Computed values

r²SCAN run on MnGa6(011) slab (space group P2_1/m, #11) finished: work function = 4.3 eV
r²SCAN+rVV10 run on Ti2HSe (space group P4/nmm, #129) finished: bulk modulus = 70 GPa
r²SCAN+rVV10 run on ZnTcO3F3(110) slab (space group Pmn2_1, #31) finished: semilocal ionisation energy = 8.93 eV, semilocal electron affinity = 6.09 eV
r²SCAN run on L12 FePd3 (space group Pm-3m), (221) surface finished: surface energy = 1.8 J/m²
r²SCAN run on Ca2Ag2Bi2Ge2(OH)2S7 (space group P21/m) finished: electronic permittivity by r2SCAN = 10.66
r²SCAN run on MnFeCo3Si (space group P3m1, #156) finished: density = 7.86 g/cm³, energy above competing phases = 28 meV/atom, cohesive energy = 4.83 eV/atom, states at Fermi level = 0.22 per eV per atom
an estimate of Ce³⁺'s light (r²SCAN+U ΔSCF and a learned potential's force constants, scaled to measurement) run on Sr3SiO5 (space group P4/ncc), site: Sr1 finished: estimated energy of Ce³⁺'s 5d-4f emission = 2.57 eV
r²SCAN run on Hf2GeB2(11-20) slab (space group P6_3/mmc, #194) finished: surface energy = 2.2 J/m²
r²SCAN run on CsIr4Si4 (space group Cmmm, #65) finished: energy of formation = -0.3 eV per atom
r²SCAN+rVV10 run on KLiO (space group P4/nmm, #129) finished: volume = 13 Å³ per atom
r²SCAN run on ScPt3 (space group R-3m) finished: net moment = 0.0 μB per atom
r²SCAN run on Ba3ScPt2Zn2O3 (space group P4/nmm) finished: surface energy of the lowest termination of the easiest face = 0.19 J/m², work function of the lowest termination of the easiest face = 1.99 eV
r²SCAN run on Zr15WO9N16 (space group R3) finished: volume = 13 Å³ per atom
r²SCAN+rVV10 run on TaFeP (space group Pnma, #62) finished: volume = 12 Å³ per atom
derived from HSE06, and from the study of self-trapping (r²SCAN, with the carrier's self-interaction removed), with any spin-orbit correction run on K3VO4 (space group P2_13, #198) finished: calculated band gap, with any spin-orbit shift, less the depth of the self-trapped electron's level = 3.15 eV
r²SCAN run on Na6WN4 (space group P6_3mc, #186) finished: volume = 15 Å³ per atom